YbAl3 (P63/mmc) / r2SCAN meta-GGA / formation energy: -0.38 eV per atom [measured: YbAl3 (Pm-3m): formation enthalpy = -130 kJ/mol (powder, direct calorimetry)]
ordered CsCd<sub>0.5</sub>Zn<sub>0.5</sub>Bi (Ibam), (101) surface plane / r2SCAN+rVV10 / work function: 2.68 eV
Li<sub>3</sub>InV<sub>2</sub>O<sub>8</sub> (C2/m) / r2SCAN meta-GGA / shear modulus: 41 GPa / Young's modulus: 105 GPa
Na<sub>3</sub>SiTe<sub>3</sub> (P2<sub>1</sub>/c) / r2SCAN+rVV10 / density: 3.75 g/cm³ / energy above competing phases: 4 meV/atom / cohesive energy: 3.05 eV/atom [measured: density = 3.7 g/cm³ (K6Sn2Te6 type, direct density measurement)]